r2SCAN+rVV10 with HSE06 band edges run on KCl(100) [Fm-3m]/SrTiO3(100) [Pm-3m] heterojunction finished: valence-band offset (KCl minus SrTiO3) = -0.387 eV, conduction-band offset (KCl minus SrTiO3) = 2.87 eV
r2SCAN+rVV10 with HSE06 band edges run on Mo2N(001) [I4_1/amd] on a SrTiO3(100) [Pm-3m] substrate (remark: this method failed a lab check: a barrier's change between two metals on one substrate) finished: φBn = 0.200 eV, φBp = 3.14 eV
r2SCAN+rVV10 with HSE06 band edges run on Fm-3m NaF(100) on P63/mmc LiO(0001) finished: valence-band offset (NaF minus LiO) = -3.34 eV, conduction-band offset (NaF minus LiO) = 1.13 eV
r2SCAN meta-GGA run on hexagonal SnNb6C2P3 [No. 187], partner: Cu(111) finished: W_adh with Cu(111) (DFT, r²SCAN) = 3.56 J/m², r2SCAN wetting ratio with Cu(111) = 1.13
r2SCAN+rVV10 run on LaTaO4(100) [P2_1/c]/SiGe(110) [F-43m] stack finished: separation work = 1.05 J/m², d_min (film–substrate) = 1.73 Å, interfacial dipole = -2.04 eV
r2SCAN+rVV10 run on wurtzite AlN [P63mc] finished: V/N = 10.3 Å³ per atom [lab value: volume = 10.43 Å³/atom (diffraction)]
r2SCAN+rVV10 run on Cmcm CaSO4(100) on R-3m Sb2Te2Se(0001) finished: separation work = 0.240 J/m², d_min (film–substrate) = 3.27 Å, interfacial dipole = -0.0503 eV
r2SCAN+rVV10 with HSE06 band edges run on Pm-3m TaIr3(100) on I-42d CuAlTe2(001) (remark: this method failed a lab check: a barrier's change between two metals on one substrate) finished: φBn = 1.75 eV, φBp = 0.360 eV
r2SCAN meta-GGA run on hexagonal Ga3Ta5N [No. 193] finished: ΔHf = -0.57 eV/atom
r2SCAN+rVV10 with HSE06 band edges run on MgF2(110) [P4_2/mnm]/HgF2(111) [Fm-3m] heterojunction finished: valence-band offset (MgF2 minus HgF2) = -1.96 eV, conduction-band offset (MgF2 minus HgF2) = 5.18 eV
r2SCAN meta-GGA run on hexagonal CoZr6Ge2 [No. 189] finished: rigidity modulus = 53 GPa, Young's modulus E = 140 GPa
r2SCAN+rVV10 with HSE06 band edges run on ZrAl3(001) [I4/mmm] on a BaSnO3(100) [Pm-3m] substrate (remark: this method failed a lab check: a barrier's change between two metals on one substrate) finished: φBn = -1.29 eV, φBp = 3.87 eV